With r2SCAN, we obtain for AlHTe (I2_12_12_1, no. 24) a formation energy per atom of -0.20 eV/atom.

With r2SCAN, we obtain for CoNi5Cu (Cm, no. 8) a cell volume per atom of 10.7 Å³ per atom.

Calculations on NdAgTe2 (P-3m1) with HSEsol yield a ρ_calc of 7.21 g/cm^3 and an energy relative to the most stable decomposition products of 45 meV per atom.

With r2SCAN, we obtain for InPaF6 (P42/m) a cell volume per atom of 17.6 Å³ per atom.

Calculations on LiSrAlAs2 (P2/m, no. 10) with r2SCAN yield a magnetic moment of 0.00 μ_B/atom.

With PBEsol+U+V (U and V by linear response), we obtain for Rb2CoF6 (Fm-3m, no. 225) (element: Co) a DFT+U+V bandgap E_g (PBEsol functional) of 3.53 eV.

With r²SCAN+rVV10, we obtain for tetragonal thallium indium diselenide an incompressibility of 32 GPa.

Calculations on Ni2Ga3 (P-3m1, no. 164) with r2SCAN yield a modulus of rigidity of 76.8 GPa and a Young's modulus of 196 GPa.

With r2SCAN, we obtain for iridium monoboride (IrB) (P6_3/mmc, no. 194) (no spin) a ρ_calc of 15.55 g/cm^3, a crystal binding energy relative to isolated atoms of 6.77 eV/atom and a DOS(E_F) of 0.323 per eV per atom.

With HSE06, we obtain for Cs6PI3 (R-3c, no. 167) a calculated VBM–CBM gap of 0.79 eV.

Calculations on rubidium copper trichloride (RbCuCl3) (Pbcn, no. 60) with PBE yield a cell volume per atom of 28.5 Å³ per atom. Experiment gives it a volume of 25.63 Å³/atom (diffraction).

Calculations on Mg3B2N4 (Ccce, no. 68) with HSE06 yield a calculated smallest valence-to-conduction band separation at the same k-point of 4.28 eV.